Calculations on ClCs2PRb2 [R-3m] with GGA-PBE (remark: doubtful: the gap is so narrow that the bands may be crossed or inverted) yield a calculated band gap of 0.0 eV.

With GGA-PBE, we obtain for Fe4NaSb12 skutterudite a lattice constant a of 9.204 Å, a density of 7.273 g/cm³, a mean distance to the nearest neighbour of 2.611 Å, a shortest distance from Sb to its first shell of neighbours of 2.561 Å and a longest distance from Sb to its first shell of neighbours of 2.561 Å. As measured, it has a = 9.176 Å (skutterudite).

Calculations on GeHfO8Si2 [P2] with SevenNet-l3i5 (machine-learned potential) (remark: without LO-TO splitting) yield a top optical phonon of 886 cm⁻¹.

Calculations on GaInLaNi [Cmmm] with MACE-MPA-0 (machine-learned potential) yield a shear modulus (Hill average) of 35.11 GPa and a Young's modulus (Hill average) of 89.70 GPa.

With GGA-PBEsol, we obtain for MgCdSe2 [Fdd2] a volume of 27 Å³ per atom.

With SevenNet-l3i5 (machine-learned potential), we obtain for cubic germanium(II) selenide a volume of 23 Å³ per atom. In the lab, GeSe (Pnma) shows a volume of 22.91 Å³/atom (diffraction).

Calculations on CaCN2 [R-3m] (-1.2% uniaxial strain along [11-20]) with SCAN yield a volume of 14 Å³ per atom. When unstrained CaCN2 (R-3m) is measured, the volume is 14.54 Å³/atom (diffraction).

Calculations on LaO6Sc2Y [P4/mmm] with WC (remark: doubtful: it includes the strain energy of another functional's geometry) yield an energy of formation of -3.3 eV per atom.

Calculations on LiFeAs [P4/nmm] (on the lattice of MnFeAs) with GGA-PBEsol yield a density of states within about 0.4 eV of the Fermi level of 0.586 states/eV per atom and a largest spin moment on one atom of 0.390 μB.

With GGA-PBE, we obtain for SiO2 (silicon(IV) oxide) [I41/amd] (uniaxial [100] strain of -0.8%) a volume of 9 Å³ per atom. As measured, unstrained SiO2 (P3221) has a volume of 13.03 Å³/atom (diffraction).

Calculations on S3SeTeZn5 [C222] with PET-OMAD-S (machine-learned potential) yield a bulk modulus of 67 GPa.

Calculations on CNTaTi [P4/mmm] (sheared by +5.4% between the [001] and [100] axes) with GGA-PBE yield a density of states within about 0.2 eV of the Fermi level of 0.351 states/eV per atom, a mean Fermi velocity of 7.778 10⁵ m/s, an energy relative to the unstrained cell of 15.14 meV/atom and a shear stress of 8.707 GPa.

With SevenNet-0 (machine-learned potential), we obtain for CrFeO3 [R3c] (+2% biaxial strain in the (0001) plane) a volume of 11 Å³ per atom.

With GGA-PBE, we obtain for MgN4SrTa2 [I-4m2] a volume of 12 Å³ per atom.

With PET-OMat-S (machine-learned potential), we obtain for Si5Sn [P3m1] a volume of 23 Å³ per atom.

With r²SCAN, we obtain for CsLiCrO4 (lithium cesium chromate) [F-43m] an energy of formation of -2.2 eV per atom.

With non-SCC DFTB+LJ (tight binding), we obtain for h-boron nitride [P63/mmc] (biaxial ε∥ = +3%, (0001) plane) a calculated band gap of 3.3 eV. When unstrained BN (hexagonal, P63/mmc) is measured, the band gap is 6.4 eV (approximate).

Calculations on a sheet of Sn3MgO4 (+1.5% biaxial strain in its plane) with TPSS (remark: doubtful) yield an electron affinity of 2.0 eV.

Calculations on CoGeNi3Si3 [Pm] with BLYP yield an energy of formation of -0.2 eV per atom.

With rigid-ion Morse (force field), we obtain for CaO2Zn [P3m1] a volume of 15 Å³ per atom.

With LAK, we obtain for Zr5VC4 [P-3m1] (remark: doubtful: it includes the strain energy of another functional's geometry) an energy of formation of -0.6 eV per atom.

Calculations on CdCoF7Li2 [Ima2] with PBE+U yield a net moment of 0.0 μB per atom.

With PET-OMat-S (machine-learned potential), we obtain for Ge3W5 [P63/mcm] an elastic constant C44 of 47.69 GPa, a Poisson's ratio (Hill average) of 0.374, a longitudinal speed of sound in a polycrystal of 4.418 km/s, a transverse speed of sound in a polycrystal of 1.980 km/s and an elastic Debye temperature of 265.8 K.

With GGA-PBEsol, we obtain for HfO8TiZr2 [P-42m] (uniaxial [001] strain of -1%) a volume of 11 Å³ per atom.

With PET-OMat-S (machine-learned potential), we obtain for Be3HgMgS5 [R3m] a bulk modulus of 69 GPa.

With PET-MAD-S 1.6 (machine-learned potential), we obtain for ordered Ge0.5Si2.5N4 [I-4] (-3% strain along the [110] axis, no transverse cell relaxation) an energy relative to the unstrained cell of 14.11 meV/atom and a uniaxial stress, positive in tension of -15.62 GPa.

With rev-vdW-DF2, we obtain for Ge2SbScTe5 [P3m1] (uniaxial [11-20] strain of +0.5%) a hole mass (harmonic mean over directions) of 0.130 m_e, an energy relative to the unstrained cell of 0.125 meV/atom and a uniaxial stress, positive in tension of 0.295 GPa.

With GGA-PBE, we obtain for Cu2ZnSnSe4 [I-42m] (+4.5% biaxial strain in the (001) plane) (remark: doubtful) a mean in-plane stress, positive in tension of 2.611 GPa.

Calculations on Sn4ZnSe5 [I4/mmm] with r²SCAN yield a lattice constant a of 4.240 Å, a lattice constant c of 29.87 Å, a density of 5.784 g/cm³ and a mean distance to the nearest neighbour of 2.659 Å.

Calculations on B82 InNi2 with GGA-PBEsol (remark: doubtful: the average over energy may be far from the value at the Fermi level itself, and can even change the other way) yield a density of states within about 0.2 eV of the Fermi level of 0.683 states/eV per atom.

With GGA-PBE, we obtain for R8 Sn [R-3] a density of states within about 0.2 eV of the Fermi level of 0.204 states/eV per atom.

With GFN1-xTB (tight binding), we obtain for ordered Sn0.1Ge0.7Si0.2 [R3m] (biaxial ε∥ = +1.5%, (0001) plane) a calculated band gap of 0.0 eV.